DFT results

At the DFT-HSE06 level, zircon-type ScVO4 in I41/amd (-3% biaxial strain in the (110) plane) shows a unit-cell edge length a of 6.815 Å, a unit-cell parameter c of 5.927 Å, a ρ of 3.867 g/cm³, an average distance from each atom to its closest neighbor of 1.761 Å, a minimum first-shell distance around O of 1.685 Å and a longest O–neighbour distance in the first coordination sphere of 1.685 Å. In the lab, unstrained ScVO4 (I41/amd) shows a density of 3600 kg/m³. In the lab, unstrained ScVO4 (zircon, I41/amd) shows a = 6.775, c = 6.136 Å. At the DFT-PBEsol level, BaCuAs in #109 shows a unit-cell edge length a of 4.402 Å, a unit-cell parameter c of 14.82 Å, a ρ of 6.377 g/cm³ and an average distance from each atom to its closest neighbor of 2.750 Å. According to DFT-r2SCAN, CoPtNi₆Si₈ in #6 (-1% biaxial strain in the (001) plane) has a unit-cell edge length a of 5.617 Å, a unit cell dimension b of 3.333 Å, a unit-cell parameter c of 10.38 Å, a ρ of 7.102 g/cm³, an average distance from each atom to its closest neighbor of 2.270 Å and a minimum first-shell distance around Ni of 2.247 Å. At the DFT-r2SCAN level, PdCu in #166 shows a unit-cell edge length a of 2.709 Å, a unit-cell parameter c of 12.67 Å, a ρ of 10.52 g/cm³, an average distance from each atom to its closest neighbor of 2.627 Å, a minimum first-shell distance around Pd of 2.627 Å and a longest Pd–neighbour distance in the first coordination sphere of 2.709 Å. At the DFT-r2SCAN level, K2AlF6 in P-3m1 (at 15 GPa) shows a unit-cell edge length a of 5.266 Å, a unit-cell parameter c of 4.095 Å, a ρ of 3.700 g/cm³, an average distance from each atom to its closest neighbor of 1.937 Å, a minimum first-shell distance around F of 1.769 Å and a longest F–neighbour distance in the first coordination sphere of 1.769 Å. At the DFT-PBEsol level, SrLaPd2As2 in Imm2 shows a unit-cell edge length a of 4.295 Å, a unit cell dimension b of 16.64 Å, a unit-cell parameter c of 7.466 Å, a ρ of 7.333 g/cm³ and an average distance from each atom to its closest neighbor of 2.722 Å. According to r²SCAN+D3(BJ), C₇H₅Br₂NO₂ in #2 has a unit-cell edge length a of 4.284 Å, a unit cell dimension b of 8.678 Å, a unit-cell parameter c of 11.72 Å, a ρ of 2.393 g/cm³ and an average distance from each atom to its closest neighbor of 1.238 Å. Experiment gives C7H5Br2NO2 (P-1) a = 4.259, b = 8.674, c = 12.083 Å (single crystal, 293 K, single-crystal X-ray diffraction, on the paper's own axes). According to DFT-HSE06, Al₃B₂As₅ in #119 has a unit-cell edge length a of 3.715 Å, a unit-cell parameter c of 27.32 Å, a ρ of 4.203 g/cm³ and an average distance from each atom to its closest neighbor of 2.285 Å. At the DFT-HSE06 level, ordered AlAs₀.₈Sb₀.₂ in #82 shows a unit-cell edge length a of 9.125 Å, a unit-cell parameter c of 5.771 Å, a ρ of 3.846 g/cm³ and an average distance from each atom to its closest neighbor of 2.479 Å. According to DFT-r2SCAN, rock-salt stannous telluride (+1% uniaxial strain along [111]) has a unit-cell edge length a of 6.383 Å, a ρ of 6.292 g/cm³, an average distance from each atom to its closest neighbor of 3.191 Å, a minimum first-shell distance around Te of 3.191 Å, a longest Te–neighbour distance in the first coordination sphere of 3.191 Å and an average transverse strain of -0.333 %. Experimentally, unstrained SnTe (NaCl structure, Fm-3m) has a density of 6.51 g/cm³. Experimentally, unstrained SnTe (cubic, Fm-3m) has a = 6.298 Å. According to DFT-r2SCAN, Ti₅TaSb₂ in #115 (-1% uniaxial strain along [001]) has a unit-cell edge length a of 5.218 Å, a unit-cell parameter c of 5.194 Å, a ρ of 7.795 g/cm³, an average distance from each atom to its closest neighbor of 2.676 Å, a minimum first-shell distance around Ti of 2.597 Å and a longest Ti–neighbour distance in the first coordination sphere of 3.263 Å. According to r²SCAN+D3(BJ), 3R-tantalum(IV) selenide in #160 (at 8 GPa) has a unit-cell edge length a of 3.363 Å, a unit-cell parameter c of 17.94 Å, a ρ of 9.608 g/cm³, an average distance from each atom to its closest neighbor of 2.555 Å, a minimum first-shell distance around Ta of 2.553 Å and a longest Ta–neighbour distance in the first coordination sphere of 2.559 Å. As measured, TaSe2 (3R, R3m) at ambient pressure has a = 3.428 Å and a density of 8.6 g/cm³. At the DFT-r2SCAN level, KLaSb in Imm2 (at 6 GPa) shows a unit-cell edge length a of 4.552 Å, a unit cell dimension b of 4.801 Å, a unit-cell parameter c of 17.27 Å, a ρ of 5.275 g/cm³, an average distance from each atom to its closest neighbor of 3.215 Å and a mean bond length between the Sb site and its 9 nearest neighbours of 3.335 Å. According to DFT-r2SCAN, Pd₆Se in #166 (-1% uniaxial strain along [1-100]) has a unit-cell edge length a of 4.410 Å, a unit-cell parameter c of 18.99 Å, a ρ of 11.07 g/cm³, an average distance from each atom to its closest neighbor of 2.629 Å, a minimum first-shell distance around Pd of 2.556 Å and a longest Pd–neighbour distance in the first coordination sphere of 3.203 Å. At the DFT-PBEsol level, Mn₂NiPdAl₄ in #47 (+3% biaxial strain in the (001) plane) shows a unit-cell edge length a of 2.901 Å, a unit cell dimension b of 6.596 Å, a unit-cell parameter c of 11.05 Å, a ρ of 6.014 g/cm³, an average distance from each atom to its closest neighbor of 2.564 Å and a minimum first-shell distance around Mn of 2.578 Å. According to DFT-r2SCAN, rubidium tetrafluoroaurate(III) in #123 (at 5 GPa) has a unit-cell edge length a of 4.156 Å, a unit-cell parameter c of 6.163 Å, a ρ of 5.590 g/cm³, an average distance from each atom to its closest neighbor of 2.199 Å, a longest Au–neighbour distance in the first coordination sphere of 2.078 Å and a dilatation ΔV/V of -7.824 %. In experiments on RbAuF4 (KBrF4 type, I4/mcm) at ambient pressure, the density is 5.25 g/cm³ (powder, X-ray density). At the DFT-PBEsol level, Cu2CoSn in R3m (at 2.5 GPa) shows a unit-cell edge length a of 4.186 Å, a unit-cell parameter c of 20.77 Å, a ρ of 9.634 g/cm³, an average distance from each atom to its closest neighbor of 2.534 Å and a mean first-shell distance at the Co site of 2.666 Å. According to DFT-r2SCAN, Ir₂CuAl₄ in #166 (+0.5% biaxial strain in the (0001) plane) has a unit-cell edge length a of 4.233 Å, a unit-cell parameter c of 19.90 Å, a ρ of 8.970 g/cm³, an average distance from each atom to its closest neighbor of 2.506 Å, a minimum first-shell distance around Ir of 2.487 Å and a longest Ir–neighbour distance in the first coordination sphere of 2.889 Å. At the r²SCAN+D3(BJ) level, C₄H₈N₁₀O₈ in #2 shows a unit-cell edge length a of 5.766 Å, a unit cell dimension b of 7.298 Å, a unit-cell parameter c of 8.181 Å, a ρ of 1.897 g/cm³ and an average distance from each atom to its closest neighbor of 1.197 Å. In the lab, it shows a = 5.769, b = 7.321, c = 8.406 Å (single crystal, 296 K, single-crystal X-ray diffraction, on the paper's own axes). At the DFT-PBEsol level, Fe₅B₂Si in #140 (at 9 GPa) shows a unit-cell edge length a of 5.416 Å, a unit-cell parameter c of 9.957 Å, a ρ of 7.479 g/cm³, an average distance from each atom to its closest neighbor of 2.075 Å, a minimum first-shell distance around Fe of 2.091 Å and a longest Fe–neighbour distance in the first coordination sphere of 2.147 Å. When Fe5B2Si (tetragonal Cr5B3 type, I4/mcm) at ambient pressure is measured, a = 5.551, c = 10.336 Å (300 K, powder XRD). According to DFT-PBEsol, Co2PtNi3 in P3m1 (-2.4% biaxial strain in the (0001) plane) has a unit-cell edge length a of 2.493 Å, a unit-cell parameter c of 12.36 Å, a ρ of 12.21 g/cm³, an average distance from each atom to its closest neighbor of 2.449 Å, a minimum first-shell distance around Pt of 2.493 Å and a longest Pt–neighbour distance in the first coordination sphere of 2.654 Å. At the DFT-r2SCAN level, SrAuIn in #62 shows a unit-cell edge length a of 7.726 Å, a unit cell dimension b of 4.810 Å, a unit-cell parameter c of 8.494 Å, a ρ of 8.404 g/cm³, an average distance from each atom to its closest neighbor of 2.998 Å and a minimum first-shell distance around Sr of 3.232 Å. At the DFT-r2SCAN level, TaP in Cmcm (+2% biaxial strain in the (001) plane) shows a unit-cell edge length a of 3.255 Å, a unit cell dimension b of 9.096 Å, a unit-cell parameter c of 4.347 Å, a ρ of 10.94 g/cm³, an average distance from each atom to its closest neighbor of 2.519 Å and a minimum first-shell distance around P of 2.519 Å. Measurements on unstrained TaP (tetragonal, I41md) find a density of 11.15 g/cm³ (theoretical density). According to DFT-r2SCAN, Ca₂Ni₆SiC in #166 has a unit-cell edge length a of 5.317 Å, a unit-cell parameter c of 16.72 Å, a ρ of 5.749 g/cm³ and an average distance from each atom to its closest neighbor of 2.132 Å.